Calculations on SeOCl2 (P21/m) (at 0.5 GPa) with rev-vdW-DF2 yield a calculated E_g (direct) of 2.837 eV.
With r2SCANh, we obtain for GeBi4S7 (Cm) a calculated E_g (direct) of 1.415 eV.
Calculations on C2HCl5 (Pnma) with LDA yield a calculated E_g (direct) of 4.311 eV.
With HSE12, we obtain for ordered Cs0.4Na0.2Li0.4Br (P1) (under uniaxial strain of +3% in the [100] direction, other dimensions fixed) a calculated E_g (direct) of 5.737 eV.
With HSE03, we obtain for Hf2TiSiO8 (Cmm2) a calculated E_g (direct) of 3.446 eV.
With HSE, we obtain for PbGe6Se3Te4 (R3m) a calculated E_g (direct) of 0.846 eV.
Calculations on MgGeF6 (P-31c) with BEEF-vdW yield a calculated E_g (direct) of 6.203 eV.
Calculations on Sr2MgSe3 (P-3m1) (with the lattice vectors of Sr2MgS3) with DD-PBE0 yield a calculated E_g (direct) of 3.785 eV.
With HSE, we obtain for HgAsP (R3m) (remark: doubtful) a calculated E_g (direct) of 1.421 eV.
With PBE0, we obtain for LuBiO4 (P21/c) (under uniaxial strain of +1% in the [001] direction, other dimensions fixed) a calculated E_g (direct) of 3.122 eV.
Calculations on CsNaTlPO4 (I-4) with LDA yield a calculated E_g (direct) of 3.238 eV.
Calculations on C16H10ZnN4S4 (C2) (+2% biaxial strain in (010), no Poisson relaxation) with DD-r2SCANH yield a calculated E_g (direct) of 4.999 eV.
Calculations on La2CdPtO6 (R-3) (under uniaxial strain of +2.4% in the [1-100] direction, other dimensions fixed) with LDA yield a calculated E_g (direct) of 1.646 eV.
When MgGeN2 (Pna21) is measured, the band gap is 4.28 eV (film, optical transmittance). With DD-r2SCANH, we obtain for MgGeN2 (R-3m) (uniaxial [1-100] strain of -0.5%) a calculated E_g (direct) of 4.954 eV.
Calculations on C16H11N3 (P-1) (at 1 GPa) with HSE06+D3 yield a calculated E_g (direct) of 2.523 eV and a harmonic mean of the directional hole effective masses of 1.989 m0.
With HSE, we obtain for BaB2O4 (R3c) (+2% uniaxial strain along [0001]) a calculated E_g (direct) of 6.592 eV.
With HSE, we obtain for ordered In0.25Sc0.25Al0.5N (I-4m2) (with the lattice vectors of YScAl2N4) a calculated E_g (direct) of 2.785 eV and a harmonic mean of the directional hole effective masses of 0.412 m0.
Calculations on GeSb6S10 (R-3m) (at 1 GPa) with r2SCAN+rVV10 yield a calculated E_g (direct) of 0.447 eV.
With r²SCAN, we obtain for Ba3Bi2 (R-3c) a calculated E_g (direct) of 1.030 eV.
Calculations on Cs5AuO2Te (P4/mmm) (uniaxial [001] strain of -1.5%) with HSE yield a calculated E_g (direct) of 2.252 eV, a median optical transition energy E_med of 6.987 eV, an elastic strain energy of 0.950 meV atom⁻¹ and a uniaxial stress (tension positive) of -0.504 GPa.
With LDA, we obtain for C10H6N4O4 (Fmmm) (at 0.5 GPa) a calculated E_g (direct) of 1.694 eV.
Calculations on Ga6P4SbAs (C222) with evGW@r2SCAN yield a calculated E_g (direct) of 1.696 eV.
With r2SCAN+D3(BJ), we obtain for C30H12S4 (P-1) a calculated E_g (direct) of 0.911 eV.
Calculations on a sheet of MgI2 with HSE yield a calculated E_g (direct) of 5.048 eV.
With HSE, we obtain for Mg2Al3GaO8 (R-3m) a calculated E_g (direct) of 6.464 eV.
With HSE, we obtain for AlBiTe (Pnma) a calculated E_g (direct) of 1.284 eV.
With evGW0@PBEsol, we obtain for Ge2SiN4 (I-42d) (uniaxial [001] strain of -2%) a calculated E_g (direct) of 4.639 eV and a median optical transition energy E_med of 11.01 eV.
In the lab, SiO2 (P42/mnm) shows an optical gap of 8.75 eV (single crystal, 290 K, optical absorption threshold). With HSE, we obtain for orthorhombic tridymite (SiO2) (C2221) a calculated E_g (direct) of 7.406 eV.
Calculations on Mg3Pb4S3Se4 (R3m) (strained +3.38% in shear between [11-20] and [0001]) with GGA-PBEsol yield a calculated E_g (direct) of 0.720 eV.
With HSE, we obtain for NaLiNb2Te4 (P-3m1) a calculated E_g (direct) of 1.333 eV.
Calculations on Rb3VSeTe3 (R3m) with DD-PBE0 yield a calculated E_g (direct) of 1.792 eV.
With HSE, we obtain for ordered SrCaSi0.5Ge0.5 (Imma) (+3% biaxial strain in (001), no Poisson relaxation) a calculated E_g (direct) of 1.055 eV, an elastic strain energy of 11.31 meV atom⁻¹ and an avg. in-plane stress (+ = tension) of 1.848 GPa.